{"formula": "Ni3S2", "sg": "R32", "xc": "DFT-PBE", "D(E) averaged from about 0.2 eV below to about 0.2 eV above EF [states/eV per atom]": 0.424, "unscreened plasma energy averaged over polarisation directions [eV]": 3.005, "intraband plasma energy for polarisation parallel to the basal plane [eV]": 2.960, "ħω_p,c [eV]": 3.094, "direction-averaged ρλ [10⁻¹⁶ Ω m²]": 19.26, "ρλ perpendicular to the c-axis [10⁻¹⁶ Ω m²]": 19.66}
{"formula": "AgCo2Ni", "sg": "P4mm", "case": "on the lattice of FeCo2Ni", "xc": "revTPSS", "D(E) averaged from about 0.2 eV below to about 0.2 eV above EF [states/eV per atom]": 0.845, "mean Fermi speed [10⁵ m/s]": 3.403, "degree of spin polarisation around EF [%]": -64.86, "maximum site-projected spin moment [μB]": 1.630}
{"formula": "yttrium titanium oxide (YTiO3)", "sg": "No. 221", "xc": "DFT-PBEsol", "D(E) averaged from about 0.2 eV below to about 0.2 eV above EF [states/eV per atom]": 0.365}
{"formula": "SnPb5Si2", "sg": "P3m1", "case": "at 1.5 GPa", "xc": "DFT-PBE", "D(E) averaged from about 0.2 eV below to about 0.2 eV above EF [states/eV per atom]": 0.252}
{"formula": "PtPdSi2", "sg": "Pmn21", "xc": "LAK", "D(E) averaged from about 0.2 eV below to about 0.2 eV above EF [states/eV per atom]": 0.211}
{"formula": "beta-Sn", "sg": "I41/amd", "case": "+2% biaxial strain in the (001) plane", "xc": "DFT (LDA)", "D(E) averaged from about 0.2 eV below to about 0.2 eV above EF [states/eV per atom]": 0.533, "mean Fermi speed [10⁵ m/s]": 11.99}
{"formula": "hafnium cobalt platinum silicide (Hf2CoPtSi4)", "sg": "No. 6", "xc": "DFT-PBE", "D(E) averaged from about 0.2 eV below to about 0.2 eV above EF [states/eV per atom]": 0.403}
{"formula": "TaRu2Co3", "sg": "P3m1", "xc": "DFT-PBEsol", "D(E) averaged from about 0.2 eV below to about 0.2 eV above EF [states/eV per atom]": 1.121, "degree of spin polarisation around EF [%]": -5.32, "maximum site-projected spin moment [μB]": 1.245}
{"formula": "Hf-Ag-Ga compound HfAgGa2", "sg": "No. 123", "case": "+3% (001) biaxial strain", "xc": "DFT-r2SCAN", "remark": "doubtful", "D(E) averaged from about 0.2 eV below to about 0.2 eV above EF [states/eV per atom]": 0.312, "ΔE vs. the undeformed cell [meV per atom]": 15.99}
{"formula": "zinc antimonide (Zn3Sb2)", "sg": "No. 224", "xc": "PBE+D4", "remark": "doubtful", "D(E) averaged from about 0.2 eV below to about 0.2 eV above EF [states/eV per atom]": 0.259}
{"formula": "Fe-Co-Pd compound Fe2Co2Pd", "sg": "No. 107", "xc": "rSCAN", "D(E) averaged from about 0.2 eV below to about 0.2 eV above EF [states/eV per atom]": 0.464, "degree of spin polarisation around EF [%]": -50.97, "maximum site-projected spin moment [μB]": 3.043}
{"formula": "Au-Ag-Al compound AuAgAl", "sg": "No. 160", "xc": "DFT-PBEsol", "D(E) averaged from about 0.2 eV below to about 0.2 eV above EF [states/eV per atom]": 0.251, "mean Fermi speed [10⁵ m/s]": 10.49}
{"formula": "γ-Ni", "xc": "DFT (LDA)", "D(E) averaged from about 0.2 eV below to about 0.2 eV above EF [states/eV per atom]": 1.622, "mean Fermi speed [10⁵ m/s]": 2.910, "degree of spin polarisation around EF [%]": -80.10, "arithmetic mean of the Voigt and Reuss shear moduli [GPa]": 112.8, "polycrystalline Young's modulus (Hill) [GPa]": 295.6, "second-order elastic constant C11 [GPa]": 351.5, "measured": "shear modulus = 80 GPa, Young's modulus = 207 GPa (bulk), C11 = 244 GPa (fcc, single crystal)"}
{"formula": "MoTaSe3Te", "sg": "No. 156", "xc": "DFT-PBEsol", "D(E) averaged from about 0.2 eV below to about 0.2 eV above EF [states/eV per atom]": 0.590}
{"formula": "Li-Mg-Ag compound LiMg2Ag", "sg": "No. 225", "case": "uniaxial strain ∥ [111]: +1.5%", "xc": "PW91", "D(E) averaged from about 0.2 eV below to about 0.2 eV above EF [states/eV per atom]": 0.347, "mean Fermi speed [10⁵ m/s]": 10.24, "ΔE vs. the undeformed cell [meV per atom]": 1.125, "uniaxial stress (tension positive) [GPa]": 1.315}
{"formula": "CrWGe2Si2", "sg": "No. 38", "case": "+2% (100) biaxial strain, out-of-plane dimension fixed", "xc": "DFT (LDA)", "remark": "doubtful", "D(E) averaged from about 0.2 eV below to about 0.2 eV above EF [states/eV per atom]": 0.197}
{"formula": "iron nickel nitride (Fe3NiN)", "sg": "No. 221", "xc": "DFT (LDA)", "D(E) averaged from about 0.2 eV below to about 0.2 eV above EF [states/eV per atom]": 1.358, "degree of spin polarisation around EF [%]": -43.00, "maximum site-projected spin moment [μB]": 1.681}
{"formula": "Sn2Ge5C", "sg": "No. 156", "xc": "DFT (LDA)", "D(E) averaged from about 0.2 eV below to about 0.2 eV above EF [states/eV per atom]": 0.107}
{"formula": "calcium copper oxide (CaCuO2)", "sg": "No. 123", "case": "-4.5% (100) biaxial strain", "xc": "DFT-PBEsol", "D(E) averaged from about 0.2 eV below to about 0.2 eV above EF [states/eV per atom]": 0.185, "mean Fermi speed [10⁵ m/s]": 6.352, "ΔE vs. the undeformed cell [meV per atom]": 42.16, "mean in-plane stress σ∥ (positive = tensile) [GPa]": -14.05}
{"formula": "zirconium molybdenum selenide (ZrMoSe4)", "case": "isolated sheet", "xc": "DFT-PBEsol", "D(E) averaged from about 0.2 eV below to about 0.2 eV above EF [states/eV per atom]": 0.568}
{"formula": "indium manganese oxide (InMnO3)", "sg": "No. 194", "case": "magnetic ordering: ferromagnetic", "xc": "DFT-PBEsol", "D(E) averaged from about 0.2 eV below to about 0.2 eV above EF [states/eV per atom]": 0.164, "degree of spin polarisation around EF [%]": -13.57, "maximum site-projected spin moment [μB]": 2.981, "measured": "InMnO3 (hexagonal manganite, P63cm): ordered moment = 3.25 μB (for Mn, 1.5 K, neutron powder diffraction)"}
{"formula": "Ti-Ga compound Ti2Ga", "sg": "No. 194", "xc": "DFT-PBEsol", "D(E) averaged from about 0.2 eV below to about 0.2 eV above EF [states/eV per atom]": 1.155}
{"formula": "TaWS2Te2", "sg": "Cm", "case": "+2% uniaxial strain along [010]", "xc": "rev-vdW-DF2", "D(E) averaged from about 0.2 eV below to about 0.2 eV above EF [states/eV per atom]": 0.682, "ΔE vs. the undeformed cell [meV per atom]": 3.819, "uniaxial stress (tension positive) [GPa]": 2.860}
{"formula": "copper gallium silicide (CuGaSi)", "sg": "No. 129", "xc": "DFT-r2SCAN", "D(E) averaged from about 0.2 eV below to about 0.2 eV above EF [states/eV per atom]": 0.254}
{"formula": "yttrium manganese silicide (YMnSi)", "sg": "No. 129", "xc": "DFT-r2SCAN", "D(E) averaged from about 0.2 eV below to about 0.2 eV above EF [states/eV per atom]": 0.487, "degree of spin polarisation around EF [%]": -60.38, "maximum site-projected spin moment [μB]": 2.424}
{"formula": "tungsten titanium oxide (WTiO4)", "sg": "No. 65", "case": "+3% (010) biaxial strain", "xc": "DFT-PBEsol", "D(E) averaged from about 0.2 eV below to about 0.2 eV above EF [states/eV per atom]": 0.675, "ΔE vs. the undeformed cell [meV per atom]": 35.48, "mean in-plane stress σ∥ (positive = tensile) [GPa]": 16.40}
{"formula": "tungsten titanium silicide (WTiSi2)", "sg": "No. 44", "case": "uniaxial strain ∥ [001]: -1%", "xc": "DFT-PBE", "D(E) averaged from about 0.2 eV below to about 0.2 eV above EF [states/eV per atom]": 0.354, "mean Fermi speed [10⁵ m/s]": 5.413}
{"formula": "γ′-Ni3Al", "sg": "Pm-3m", "xc": "vdW-DF", "remark": "doubtful: the smearing may have much effect on the result", "D(E) averaged from about 0.2 eV below to about 0.2 eV above EF [states/eV per atom]": 1.180, "mean Fermi speed [10⁵ m/s]": 2.060, "degree of spin polarisation around EF [%]": -19.75, "maximum site-projected spin moment [μB]": 0.134, "measured": "ordered moment = 0.075 μB (cubic Cu3Au type (L1_2), for Ni, magnetisation)"}
{"formula": "hafnium selenide (HfSe2)", "sg": "No. 225", "xc": "DFT-PBEsol", "D(E) averaged from about 0.2 eV below to about 0.2 eV above EF [states/eV per atom]": 0.278, "mean Fermi speed [10⁵ m/s]": 5.736}
{"formula": "CdIBr", "sg": "P4/nmm", "xc": "PW91", "D(E) averaged from about 0.2 eV below to about 0.2 eV above EF [states/eV per atom]": 0.136}
{"formula": "strontium magnesium iridium oxide (Sr2MgIrO6)", "sg": "No. 225", "case": "-1.2% (001) biaxial strain", "xc": "DFT-PBE", "remark": "not the ground state", "D(E) averaged from about 0.2 eV below to about 0.2 eV above EF [states/eV per atom]": 0.510, "degree of spin polarisation around EF [%]": 2.17, "maximum site-projected spin moment [μB]": 0.665, "ΔE vs. the undeformed cell [meV per atom]": 2.848, "mean in-plane stress σ∥ (positive = tensile) [GPa]": -3.189}
{"formula": "Hf2CN", "sg": "P4/mmm", "xc": "DFT-PBE", "D(E) averaged from about 0.2 eV below to about 0.2 eV above EF [states/eV per atom]": 0.220, "mean Fermi speed [10⁵ m/s]": 9.014}